Simulation summary

Al2InSe3 [C2/m] / HSE06+D3(BJ) / ΔE_f: -0.69 eV per atom
Nb2PtSi2 [Immm] / DFT-PBEsol / compression modulus: 221 GPa
RuTiSr2O6 [Fm-3m] / HSEsol / net magnetization: 0.20 μB/atom
CdGaAsS [R3m], +2% biaxial strain in the (0001) plane, other dimensions held / GW (G0W0 from HSE06) / computed E_g: 1.53 eV
MgLaY [Cmcm] / DFT-PBEsol / ΔE_f: -0.05 eV per atom
Ga3AgSc2 [P3m1] / PET-OMat-S (machine-learned potential) (remark: without LO-TO splitting) / highest Γ-point phonon frequency: 236 cm^-1
Al3Ga2P4As [Imm2], P = 2 GPa / PET-OMAD-S (machine-learned potential) (remark: without LO-TO splitting) / highest Γ-point phonon frequency: 465 cm^-1
LaCu2Ag3 [P6/mmm] / DFT-r2SCAN (remark: doubtful) / intrinsic resistivity at 300 K: 29.8 μΩ-cm
Sn3ScC3N [Pm], using the GaSn3C3N cell parameters / B1WC / computed E_g: 2.50 eV
B1 cadmium sulphide, -0.5% [111] uniaxial strain / PBEsol on HSE06 bands + SOC / isotropically averaged electron mobility μ_e at 300 K: 198.9 cm² V⁻¹ s⁻¹ / longitudinal electron mobility (parallel to stress, 300 K): 199.3 cm² V⁻¹ s⁻¹ / electron mobility μ_e at 300 K averaged over directions normal to the stress axis: 198.7 cm² V⁻¹ s⁻¹ [lab value: CdS (P63mc): electron mobility 300 cm²/(V s) (1.4e+17 carriers per cm³, 300 K, Hall mobility, d.c. Hall effect)]
TaNb3AsBi3 [Pmm2] / DFT-r2SCAN / lattice parameter along the a axis: 3.689 angstrom / lattice parameter b: 3.724 angstrom / c-axis lattice parameter: 12.62 angstrom / density: 11.13 g/cm^3 / nearest-neighbor distance averaged over all atoms: 2.781 angstrom / smallest first-neighbour distance of tantalum: 2.844 angstrom
Nb4Co3Ir5 [P2/m] / DFT-r2SCAN (remark: doubtful: the cell and its end members may not have kept one structure) / formation energy referenced to the Fd-3m phases of NbCo2 and NbIr2: -144.5 meV per atom